Computed values

When TlCl (Pm-3m) is measured, the formation enthalpy is -204.9 kJ/mol (298 K).
Q: What does rev-vdW-DF2 give for CsCl-type TlCl?
A: The formation enthalpy is -1.11 eV/atom.

Task: estimate the revPBE+D3 result for CsOH (Cmc21).
Answer: lattice parameter a 4.457 Å, unit-cell edge length b 11.755 Å and unit-cell edge length c 4.510 Å

In the lab, Y2S3 (P21/m) shows a band gap of 2.58 eV (monoclinic).
Q: What does rev-vdW-DF2 give for delta-Y₂S₃?
A: The calculated Eg is 1.42 eV.

In experiments on V2O5 (Pmmn), the formation enthalpy is -373 kcal/mol, or -2.311 eV/atom (298 K).
Q: What does r2SCAN+D4 give for α-V2O5 (Pmmn)?
A: The formation enthalpy is -2.50 eV/atom.

Q: What does PBE0 give for InCl₃ (C2/m)?
A: The calculated Eg is 5.89 eV.

In the lab, Hg3Cs2S4 (Ibam) shows a volume of 29.19 Å³/atom (293 K, diffraction).
Q: What does DFT (LDA) give for Hg₃Cs₂S₄ (Ibam)?
A: The average volume per atom is 27.2 Å3/atom.

Measurements on GaTiCo2 (Fm-3m) find a formation enthalpy of -216.8 kJ/mol, or -0.5617 eV/atom (powder, 298 K, high-temperature direct synthesis calorimetry).
Task: estimate the vdW-DF2 result for Heusler GaTiCo₂.
Answer: formation enthalpy -0.40 eV/atom

Q: What does DFT-r2SCAN give for lacunar spinel V₄GaSe₈ (F-43m)?
A: The atomisation energy per atom is 4.13 eV/atom.

Q: What does r2SCAN+D3 give for V₂GeC MAX phase?
A: The single-crystal elastic constant C33 is 322 GPa, the single-crystal elastic constant C44 is 176 GPa and the single-crystal elastic constant C66 is 87.6 GPa.

In experiments on Fe2GeO4 (Fd-3m), the volume is 10.63 Å³/atom (diffraction).
Q: What does DFT-r2SCAN give for Fe2GeO4 (Fd-3m)?
A: The average volume per atom is 10.5 Å3/atom.

Measurements on Ga2SrS4 (Fddd) find a static permittivity of 14 (orthorhombic).
Q: What does HSE06+D3 give for Ga₂SrS₄ (Fddd)?
A: The static dielectric constant is 8.3.

Measurements on Ba3Ta2Se9 (P21/c) find a volume of 28.37 Å³/atom (273 K, diffraction).
Task: estimate the B3LYP result for Ba3Ta2Se9 (P21/c) (remark: it relaxed far from the starting structure).
Answer: average volume per atom 33.6 Å3/atom

Measurements on Al2MgO4 (Fd-3m) find a volume of 9.42 Å³/atom (diffraction).
Q: What does revTPSS give for Al₂MgO₄ spinel (Fd-3m)?
A: The average volume per atom is 9.6 Å3/atom.

Task: estimate the r2SCAN+rVV10 result for CuSO4·5H2O (P-1).
Answer: Cu spin moment 0.77 Bohr magnetons

Task: estimate the revPBE result for β-HfB₂O₅.
Answer: formation enthalpy -2.61 eV/atom

In the lab, YPO4 (I41/amd) shows an optical gap of 8.55 eV (powder, 7 K, exciton peak in VUV luminescence excitation spectrum).
Task: estimate the DFT-HSE06 result for xenotime YPO4 (I41/amd) (on the r2SCAN structure).
Answer: calculated Eg 7.83 eV